Computed values

## Rb2CdGeSe4 (I-4), I-4 configuration, 33% heteroatomic pairs
r²SCAN results
V/N: 34 Å^3/atom

## rock salt lithium hydride
PET-OMat-S (machine-learned potential) results
V/N: 8 Å^3/atom
measured: volume = 8.16 Å³/atom (diffraction)

## Hf3Fe4In (R-3m)
HSE results
V/N: 15 Å^3/atom

## Ta4SnC2As (P-6m2), biaxially strained by +0.8% in the (0001) plane
r²SCAN results
V/N: 15 Å^3/atom

## InGaBi2 (Pmm2)
GGA-PBEsol results
V/N: 27 Å^3/atom

## C8H7BrSe2 (P-1)
rVV10 results
V/N: 13 Å^3/atom

## alpha-PbO2-type magnesium hydride
vdW-DF-C09 results
V/N: 10 Å^3/atom
measured: MgH2 (P42/mnm): volume = 10.27 Å³/atom (diffraction)

## scandia (P63/mmc)
HSE results
V/N: 12 Å^3/atom
measured: Sc2O3 (Ia-3): volume = 11.96 Å³/atom (diffraction)

## Y8C2BiPb3 (Amm2)
r²SCAN results
V/N: 27 Å^3/atom

## IrSi2 (C2/m)
r²SCAN results
V/N: 15 Å^3/atom

## W3ZrS8 (P-6m2)
rev-vdW-DF2 results
V/N: 19 Å^3/atom

## 1T-NbS2 (P-3m1)
GFN1-xTB (tight binding) results
V/N: 15 Å^3/atom